Calculated properties

Formula; Space group; Case; Functional; Result; measured
ordered GaP0.2As0.2Sb0.6; R3m, no. 160; with the lattice vectors of Al5PAsSb3; PBEsol; frequency of the lowest Γ-point optical mode (negative values denote imaginary frequencies) 34.93 cm^-1; -
wurtzite MgO; P63mc; -; r2SCAN; "Tr(κ_L)/3 at 300 K 112.6 W m-1 K-1; κ_L (⊥ c, 300 K) 103.7 W m-1 K-1; lattice thermal conductivity in the c direction at 300 K 130.4 W m-1 K-1; orientation-averaged phonon thermal conductivity at 300 K for isotopically pure material 125.2 W m-1 K-1"; MgO (cubic, Fm-3m): thermal conductivity = 37.7 W/(m K) (311 K)
black phosphorus (P); -; -; rVV10; cell volume per atom 20.4 Å3/atom; volume = 19.03 Å³/atom (293 K, diffraction)
CsLiTe; P-6m2; -; MACE-MPA-0 (machine-learned potential); "Hill shear modulus 12.38 GPa; aggregate Young's modulus Y (VRH) 29.86 GPa; C11 41.16 GPa; C12 11.76 GPa; C13 6.60 GPa; C33 25.50 GPa"; -